ZnO, +1% uniaxial strain along [11-20] / DFT (PBEsol) / calculated electronic band gap: 0.69 eV [experimental value: unstrained ZnO (adamantine, P63mc): band gap 3.3 eV (300 K)]
RhCu2Al (space group P4mm) / RPA@r²SCAN / enthalpy of formation: -0.38 eV atom⁻¹
Ti3Ru2PtFe3Al3 (space group #44) / HSE06 hybrid DFT / N(E) within ~0.4 eV of E_F: 0.476 states/eV per atom
ZnSeF (space group #5), +0.8% biaxial strain in the (001) plane / DD-RSH-CAM / calculated minimum direct band gap: 4.025 eV
Nb2O5 (space group #40) / DFT (PBEsol) / volume: 22.7 Å³ per atom [experimental value: Nb2O5 (C2/c): volume 11.91 Å³/atom (diffraction)]
Na3AgBr3I (space group #8) / r²SCAN+SOC / calculated electronic band gap: 3.34 eV
BaPdAlSi2 (space group #107) / DFT (PBEsol) / in-plane ρλ product: 18.61 10⁻¹⁶ Ω m² / ρλ along the c-axis: 17.57 10⁻¹⁶ Ω m² / polycrystalline Poisson's ratio ν (Hill average): 0.268 / longitudinal sound speed in the polycrystalline material: 5.130 km s⁻¹ / v_t (polycrystal): 2.890 km s⁻¹ / Debye temperature from elastic wave velocities: 351.9 K
CdHg2Zn2Te5 (space group R3m) / PBE0-1/3 / calculated electronic band gap: 2.03 eV
Ti2MoGe2 (space group #12) / HSEsol / calculated electronic band gap: 0.00 eV
YAgTiS4 (space group #74) / DFT (PBEsol) / enthalpy of formation: -1.35 eV atom⁻¹
RbLiSe (space group #129) / HSE06@PBE / calculated electronic band gap: 3.38 eV
Na2Fe2OS2 (space group #139) / r2SCAN meta-GGA / magnetic moment per atom: 1.14 μB/atom